Simulation summary

Compound & Space group & Case & lab value & Functional & Remark & Result \\
\hline
Ga1 Rh2 Si1 Y1 & P4/nmm & - & - & MACE-MPA-0 (machine-learned potential) & - & G_Hill 36.60 GPa; polycrystalline Young's modulus (Hill) 100.3 GPa; elastic modulus C11 176.9 GPa; elastic modulus C12 89.16 GPa; elastic modulus C13 113.6 GPa; elastic modulus C33 173.5 GPa \\
orthorhombic BaSi2 & Pnma & at 8 GPa & BaSi2 (Pnma): smallest direct gap 1.39 eV (film, 500 nm, 295 K, direct absorption edge from photocurrent spectrum) & rSCAN & - & calculated min. direct gap 0.746 eV \\
Cd5 S2 Te4 Zn1 & Cm & biaxially strained by +1.5% in the (001) plane & - & PET-OMat-S (machine-learned potential) & - & volume per atom 32.1 Å³/atom \\
CsRbNbCl4Br2 & I-4m2 & -1.5% uniaxial strain along [001] & - & SevenNet-l3i5 (machine-learned potential) & - & E_strained − E_unstrained 0.155 meV/atom; uniaxial stress (tension positive) -0.098 GPa \\
cesium manganese bromide & P63/mmc & - & - & AM05+U+SOC & not the ground state & magnetic moment 1.00 Bohr magnetons per atom \\
Ru2N & I41/amd & - & - & MACE-MPA-0 (machine-learned potential) & - & volume per atom 11.3 Å³/atom \\
Al3 Ti4 & P6/mmm & - & - & SevenNet-0 (machine-learned potential) & without LO-TO splitting & highest Γ-point phonon frequency 480 cm⁻¹ \\
Ta4MoSSe9 & R3m & +2.4% biaxial strain in the (0001) plane & - & rVV10 & - & volume per atom 23.0 Å³/atom \\
SrBa3Au4 & P3m1 & - & - & LAK & doubtful: it includes the strain energy of another functional's geometry & formation energy from the elements -0.68 eV atom⁻¹ \\
La2FeHgO6 & R-3 & R-3 order with 57% unlike pairs & - & PBEsol & - & calculated band gap 0.00 eV \\
U1 V2 & Fd-3m & uniaxial ε_[001] = +4.5%, ε_⊥ = 0 & - & HISS & - & calculated band gap 0.00 eV \\
zirconium germanate & P-4m2 & - & ZrGeO4 (I41/a): volume 10.41 Å³/atom (diffraction) & PBEsol & - & volume per atom 10.6 Å³/atom \\
Ag5 Mg4 Sc1 & P4/mmm & - & - & r2SCAN & - & formation energy from the elements -0.23 eV atom⁻¹ \\
FePb2C6As6 & P-31m & - & - & PBEsol+DMFT & - & largest lasting magnetic moment of any d shell in the paramagnetic regime 0.352 μ_B; max. d-shell μ_inst 1.609 μ_B; quasiparticle mass enhancement 1.116 \\
BaAu2HfTe4 & I222 & - & - & r2SCAN & - & volume per atom 35.1 Å³/atom \\
ordered BaSe0.8Te0.2 & I4/m & - & - & PBEsol & - & hole conductivity effective mass (directional harmonic mean) 0.423 m₀ \\
SrCu2S2 & I4/mmm & - & - & PBEsol & - & bulk modulus B_0 81 GPa \\
B2 NiMn & Pm-3m & biaxially strained by +0.5% in the (001) plane & - & LDA & - & M_orb for the most magnetic atomic species 0.014 μ_B; E_strained − E_unstrained -0.001 meV/atom; mean in-plane stress (negative in compression) 0.220 GPa \\
Ag1 Al2 Cu1 S4 & I-42m & (001) in-plane biaxial strain of +1.5%, no out-of-plane cell relaxation & - & SCAN & - & calculated band gap 1.64 eV \\
Ir1 Mn1 & P4/mmm & biaxially strained by +1% in the (001) plane & - & PBEsol+DMFT & - & largest lasting magnetic moment of any d shell in the paramagnetic regime 2.063 μ_B; max. d-shell μ_inst 2.770 μ_B \\
As1 Ga4 N1 P2 & Pmm2 & - & - & r²SCAN+D4 & - & electronic density of states near the Fermi level (within about 0.2 eV) 0.014 states/eV per atom \\
FeGaAl & I4mm & - & - & WC & - & bulk modulus B_0 158 GPa \\
tungsten ditelluride & P-6m2 & biaxially strained by -0.5% in the (0001) plane & - & rev-vdW-DF2 & doubtful & hole conductivity effective mass (directional harmonic mean) 0.648 m₀ \\
Os1 Ta4 & I4/m & - & - & PBEsol & - & elastic modulus C33 371.0 GPa; elastic modulus C44 103.6 GPa; Poisson's ratio (Hill) 0.331; polycrystalline longitudinal sound velocity 4.535 km/s; aggregate shear-wave velocity V_S 2.282 km/s; elastic-constant Debye temperature T_D 297.6 K \\